First-principles data

Formula, Space group, System, Theory, Remark, Result, observed
Cu₆AlGe, P4/mmm, -, vdW-DF, -, density of states within about 0.2 eV of the Fermi energy 0.291 states/eV per atom, -
NaUO₄, R3̄m, +3.6% (0001) biaxial strain, DFT-PBEsol, -, calculated band gap E_g 0.00 eV, -
CrFeIr2, Pmmm, "+3% biaxial strain in the (001) plane, other dimensions held", HISS, "doubtful: the run may have ended in a false, metastable or unconverged electronic or spin state", largest on-site spin moment 3.628 μB, -
YIrIn, C2/m, -, DFT-PBEsol, -, density of states within about 0.2 eV of the Fermi energy 0.474 states/eV per atom; modulus of rigidity (Hill average) 31.53 GPa; Young's modulus E in the Hill approximation 84.53 GPa; Poisson's ratio (Voigt–Reuss–Hill average) 0.340; longitudinal sound speed in the polycrystalline material 3.580 km s⁻¹; aggregate shear-wave velocity V_S 1.761 km s⁻¹, -
PtPdCu₃, Imm2, -, DFT-HSE06, doubtful: it includes the strain energy of another functional's geometry, ΔE_f -0.12 eV atom⁻¹, -
MnAu2In, Pmmm, -, PBEsol+DMFT, -, highest long-lived on-site d-electron moment in the paramagnetic (PM) phase 3.724 μB; maximum instantaneous local moment of a d shell 3.819 μB, -
2H-niobium diselenide, -, +3% uniaxial deformation along [11̄00], HSE06+D3(BJ), -, volume 20.9 A^3/atom, unstrained NbSe2 (P63/mmc): volume = 21.44 Å³/atom (diffraction)
La4PdO7, C2/m, +1% uniaxial strain along [001], DFT-r2SCAN, -, calculated band gap E_g 0.69 eV, -
Ta₂Au₃, I4/mmm, +1% uniaxial deformation along [100], DFT-r2SCAN, -, unit cell dimension c 20.46 Å; density 18.11 g/cm^3; mean nearest-neighbour distance 2.872 Å; shortest Au–X distance (X in the first shell) 2.864 Å; first-shell Au bond distance (max.) 2.998 Å; average Poisson strain -0.307 %, -
Ti₆Y₂N, P3̄m1, at 1.5 GPa, DFT-r2SCAN, -, density of states within about 0.2 eV of the Fermi energy 0.986 states/eV per atom, -
VNb₂CN₂, P3̄m1, -, TPSS, -, density of states within about 0.2 eV of the Fermi energy 0.608 states/eV per atom, -
nitrogen dioxide (NO₂), P2₁/c, -, DD-r2SCANH, -, calculated smallest direct gap 6.436 eV, -
tin(II) selenide (SnSe), I4/mmm, -, rev-vdW-DF2, -, reflectance R at λ = 589 nm 58.20 %; k (589 nm) 3.503; refractive index at 193 nm 1.335; k (193 nm) 1.447, SnSe (Pnma): refractive index = 3.8 (at 589 nm)
SbS, C2/m, -, DFT (LDA), -, density of states within about 0.2 eV of the Fermi energy 0.155 states/eV per atom; ⟨v_F⟩ 4.175 10⁵ m/s, -
Hf2Ge, I4/mcm, -1.5% uniaxial strain along [110], MACE-MPA-0 (machine-learned potential), -, volume 19.2 A^3/atom, -
C38H40Cl6N6O2S2, P-1, -, PET-OMAD-S+D3(BJ) (machine-learned potential), -, lowest zone-center optical phonon frequency (negative if imaginary) 33.09 cm⁻¹, -
ZrRuSi, P-62m, -, DFT-r2SCAN, -, volume 15.9 A^3/atom, volume = 15.78 Å³/atom (diffraction)
tetragonal hafnium dioxide, -, -1.6% uniaxial deformation along [110], DFT-PBEsol, -, elastic strain energy 4.269 meV/atom; stress along the uniaxial loading direction (positive for tension) -7.617 GPa, -
In5NSb4, R3m, -, AM05, -, density of states within about 0.2 eV of the Fermi energy 0.175 states/eV per atom, -
BiSb₃Se₃, R3̄m, -, r2SCAN+D3(BJ), -, calculated band gap E_g 0.00 eV, -
Cr₄AgZnTe₈, F4̄3m, -, PET-OMat-S (machine-learned potential), -, ΔE_f -0.26 eV atom⁻¹, -
Hf₂Zr₂CN₃, P3m1, -1.5% (0001) biaxial strain, DFT-r2SCAN, -, density of states within about 0.2 eV of the Fermi energy 0.251 states/eV per atom; elastic strain energy 11.21 meV/atom; average in-plane stress (tensile positive) -9.797 GPa, -
BaNiO3, P63mc, +1.5% biaxial strain in the (0001) plane, PET-MAD-S 1.6 (machine-learned potential), doubtful, elastic strain energy 3.946 meV/atom; average in-plane stress (tensile positive) 3.068 GPa, -
Ag4Ge, P4/nbm, -, PET-OMAD-S (machine-learned potential), without LO-TO splitting, highest phonon wavenumber at q = 0 (without LO–TO splitting) 198 cm⁻¹, -